Simulation summary

Crystal & Symmetry & System & Method & Remark & Result & expt. \\
\hline
Rh$_{5}$Co & Cmmm & - & SevenNet-0 (machine-learned potential) & - & lowest optical phonon frequency at Γ (imaginary shown as negative) 111.6 cm⁻¹ & - \\
C$_{6}$N$_{12}$O$_{16}$ & P2$_{1}$/c & - & r2SCAN+D3(BJ) & - & volume per atom 11.7 Å3/atom & volume 12.14 Å³/atom (298 K, diffraction) \\
Cu7Tl & Fm-3m & - & PET-OMAD-S (machine-learned potential) & without LO-TO splitting & highest phonon wavenumber at q = 0 (without LO–TO splitting) 244 cm⁻¹ & - \\
CeIrAl$_{4}$Sn$_{2}$ & P4/mmm & - & DFT-HSE06 & - & net spin moment 0.10 μ_B/atom & - \\
WNb$_{2}$Ge$_{2}$Si$_{4}$ & C2/m & +1% uniaxial strain along [001] & MACE-MPA-0 (machine-learned potential) & - & volume per atom 14.9 Å3/atom & - \\
Cs$_{2}$NiTeO$_{6}$ & P$\bar{3}$m1 & at 16 GPa & DD-RSH-CAM & - & computed E$_{g}$ 4.83 eV & - \\
WOs$_{3}$P$_{6}$Sb$_{2}$ & Cm & - & DFT-r2SCAN & - & average nearest-neighbor distance at the 7-coordinate Os site 2.557 Å & - \\
SrMg2La & Fm-3m & - & SOGGA & without LO-TO splitting & highest phonon wavenumber at q = 0 (without LO–TO splitting) 194 cm⁻¹ & - \\